Formula & Space group & Case & lab value & Method & Remark & Result \\
\hline
ZrVNiSi2 & I-4m2 & - & - & SevenNet-0 (machine-learned potential) & - & elastic constant C11 171.5 GPa; elastic constant C12 173.9 GPa; elastic constant C13 145.8 GPa; elastic constant C33 251.8 GPa; elastic constant C44 55.52 GPa \\
ordered CdS0.5Se0.5 & P3m1, trigonal & (0001) in-plane biaxial strain of +0.5% & - & optB88-vdW & doubtful: the differences between the cells may be largely numerical noise or rounding & mean electron effective mass 0.07 m_e \\
AgLiCuS2 & I-4m2, tetragonal & at 8 GPa & - & PBEsol & - & lattice constant a 3.511 Å; lattice constant c 11.48 Å; density 5.689 g/cm³; mean distance to the nearest neighbour 2.381 Å; shortest distance from Li to its first shell of neighbours 2.257 Å; longest distance from Li to its first shell of neighbours 2.482 Å \\
Sr2HfTiO6 & Amm2, orthorhombic & starting from the Amm2 structure & - & PBEsol & - & elastic Debye temperature 481.9 K \\
HfTiVN3 & I4mm, tetragonal & - & - & MACE-MPA-0 (machine-learned potential) & - & formation energy -1.55 eV/atom \\
ZrPtS2Se2 & P2/m, monoclinic & - & - & PBE+D3(BJ) & - & volume 21.3 Å³/atom \\
ordered Ti2Ge0.5Si0.5 & P-6m2, hexagonal & - & - & MACE-MPA-0 (machine-learned potential) & without LO-TO splitting & highest zone-center phonon frequency 337 cm-1 \\
Ba2SnTiO6 & Fm-3m, cubic & - & - & r2SCAN & - & formation energy -2.96 eV/atom \\
CoSi & Fm-3m, cubic & - & - & GFN1-xTB (tight binding) & - & volume 13.0 Å³/atom \\
CuAlCr4S8 & F-43m, cubic & (111) in-plane biaxial strain of -1% & - & PBE & - & net magnetic moment 0.86 μB/atom \\
AuTlAsCl & P3m1 & at 1 GPa & - & LDA & doubtful & mean Fermi velocity 3.231 10⁵ m/s \\
Co & Fm-3m, cubic & uniaxial strain ∥ [111]: +1.5%, transverse dimensions constant & unstrained Co (close-packed cubic, Fm-3m): saturation moment per atom 1.7 μB & PBE & - & net magnetic moment 1.67 μB/atom \\
TiO2 & P3221 & - & TiO2 (P42/mnm): volume 10.41 Å³/atom (diffraction) & rigid-ion Morse (force field) & - & volume 19.2 Å³/atom \\
Ba3WS6 & Fm-3m, cubic & at 4.5 GPa & - & PBE & doubtful: the gap is so narrow that the bands may be crossed or inverted & computed band gap 0.03 eV \\
InCrO3 & R3c, rhombohedral & - & - & WC & doubtful: it includes the strain energy of another functional's geometry & formation energy -1.77 eV/atom \\
Ti3W3Ir2 & Pmm2, orthorhombic & (001) in-plane biaxial strain of -2.4% & - & PBEsol & - & volume 14.7 Å³/atom \\
Sr3Ti2SnO9 & P4/mmm, tetragonal & - & - & TPSS & - & volume 12.7 Å³/atom \\
Ga4TeSe2S & P3m1, trigonal & - & - & MACE-MPA-0+D3(BJ) (machine-learned potential) & - & lowest optical phonon at the zone centre (negative if imaginary) 22.90 cm⁻¹ \\
rock-salt CdS & Fm-3m & - & CdS (F-43m): volume 24.81 Å³/atom (diffraction) & r²SCAN+D3(BJ) & - & volume 20.0 Å³/atom \\
InGaAl4N6 & P3m1 & at 2.5 GPa & - & PBEsol & - & volume 11.3 Å³/atom \\
ordered EuSe0.5Te0.5 & R-3m, rhombohedral & (0001) in-plane biaxial strain of +1.6% & - & SevenNet-l3i5 (machine-learned potential) & - & energy relative to the unstrained cell 2.668 meV/atom; mean in-plane stress, positive in tension 0.812 GPa \\
MoCoB & Pnma, orthorhombic & (010) in-plane biaxial strain of -0.5% & MoCoB (Pnma): a = 5.767, b = 3.251, c = 6.649 Å (diffraction, on the paper's own axes) & PBE & - & lattice constant a 5.711 Å; lattice constant b 3.255 Å; lattice constant c 6.574 Å; density 9.008 g/cm³; mean distance to the nearest neighbour 2.180 Å; shortest distance from B to its first shell of neighbours 2.079 Å \\
ordered Hg0.5Zn0.5Se & R3m, rhombohedral & - & - & PBE & - & bulk modulus 49 GPa \\
SnPbSeTe & P4/mmm, tetragonal & -1.5% [001] uniaxial strain & - & LDA & - & energy relative to the unstrained cell 3.098 meV/atom; uniaxial stress, positive in tension -2.359 GPa \\